Simulation summary

PET-OMAD-S (machine-learned potential) gives B3As2Sb in I-4m2, No. 119 an atomic volume of 15.0 Å^3/atom.
r2SCAN predicts that Al3ScN4 in Amm2, No. 38 (-2.4% uniaxial strain along [010], other dimensions held) has a calculated E_gap of 3.29 eV.
PBEsol gives M'-YTaO4 in P2/c (-1.5% biaxial strain in the (010) plane) an atomic volume of 11.9 Å^3/atom. Measurements on unstrained YTaO4 (P2/c) find a volume of 12.25 Å³/atom (diffraction).
PBEsol predicts that InAlPBi in Pmc21, No. 26 has an atomic volume of 28.0 Å^3/atom.
MS2 predicts that C54 titanium disilicide has a mean density of states in a window of roughly ±0.2 eV centred on E_F of 0.351 states/eV per atom.
r2SCAN predicts that La2CuGeAl6 in P4mm, No. 99 has an atomic volume of 20.2 Å^3/atom.
PBEsol predicts that CaCsP in P4/nmm, No. 129 (+1% biaxial strain in the (001) plane, other dimensions held) (remark: without LO-TO splitting) has a highest optical phonon frequency at Γ of 237 cm⁻¹.
BEEF-vdW gives PbFe3Sb2 in P-6m2, No. 187 a total magnetic moment per atom of 1.25 μ_B/atom.
r²SCAN-L predicts that GaInB2P3Sb in Cm, No. 8 (remark: doubtful: it includes the strain energy of another functional's geometry) has an E_f of -0.03 eV atom⁻¹.
HSE06 gives Cu2ZnAu6 in P-1, No. 2 an atomic volume of 16.0 Å^3/atom.
PBEsol gives Hf3C2N in I4/mmm, No. 139 a free-carrier plasma energy averaged over all directions of 5.676 eV, an in-plane Drude plasma frequency of 5.731 eV, a c-axis Drude plasma frequency of 5.567 eV, a direction-averaged resistivity scaling figure of merit (ρ_0λ) of 13.26 10⁻¹⁶ Ω m², a ρ_0λ within the basal plane of 12.98 10⁻¹⁶ Ω m² and an out-of-plane (c-axis) ρλ product of 13.85 10⁻¹⁶ Ω m².
MACE-MPA-0 (machine-learned potential) predicts that B5N2P2As in I-4m2, No. 119 has an atomic volume of 9.7 Å^3/atom.